Calculated properties

compound  symmetry  system  method  remark  result  measured
SiGe  No. 25  +0.8% (001) biaxial strain  DFT (PBE)  -  lattice constant a 3.993 Å; lattice constant b 7.990 Å; lattice constant c 5.553 Å; density 3.776 g/cm³; mean distance to the nearest neighbour 2.408 Å; shortest distance from Ge to its first shell of neighbours 2.419 Å  -
Mg2ZnO3  P3m1  -  DFT (LDA)  -  mean electron mass 0.32 m_e  -
Bi2Te2Se  R3m  -1.6% uniaxial strain along [1-100]  GFN1-xTB (tight binding)  -  energy relative to the unstrained cell 0.706 meV/atom; uniaxial stress, positive in tension -0.486 GPa  -
SnSiO4  No. 4  -  optB86b-vdW  -  mean electron mass 0.58 m_e  -
1T'-TaTe2  -  -4.5% uniaxial strain parallel to [100]  PBE+D3(BJ)  -  lattice constant a 13.84 Å; lattice constant b 3.663 Å; lattice constant c 9.275 Å; density 9.802 g/cm³; mean distance to the nearest neighbour 2.730 Å; shortest distance from Ta to its first shell of neighbours 2.666 Å  TaTe2 (C2/m): a = 14.76, b = 3.63, c = 9.32 Å (X-ray diffraction at room temperature, on the paper's own axes); unstrained TaTe2 (monoclinic, C2/m): density = 9.4 g/cm³ (298 K)
BaAg2Se2  No. 139  -2% (001) biaxial strain  DFT (PBE)  -  energy relative to the unstrained cell 5.737 meV/atom; mean in-plane stress, positive in tension -1.760 GPa  -
CdCoO2  No. 160  -  DFT (PBEsol)  not the ground state  mean Fermi velocity 1.145 10⁵ m/s; largest spin moment on one atom 2.396 μB  -
wurtzite MgTe  P63mc  +0.8% biaxial strain in the (11-20) plane  DFT (PBE)  -  lowest optical phonon at the zone centre (negative if imaginary) 39.67 cm⁻¹; mean electronic relative permittivity 5.482; long-wavelength refractive index (mean over directions) 2.341  -
Sc2InN3  No. 139  -0.75% uniaxial strain parallel to [110]  DFT (r2SCAN)  -  mean transverse strain 0.202 %  -
GePbC2  No. 187  -  DFT (LDA)  doubtful  hole mass (harmonic mean over directions) 0.171 m_e  -
Ti2AuCu  No. 99  -  DFT (LDA)  -  energy of formation -0.3 eV/atom  -
In3GaTe2Se2  No. 156  -  r2SCAN+rVV10  -  hole mass (harmonic mean over directions) 0.203 m_e  -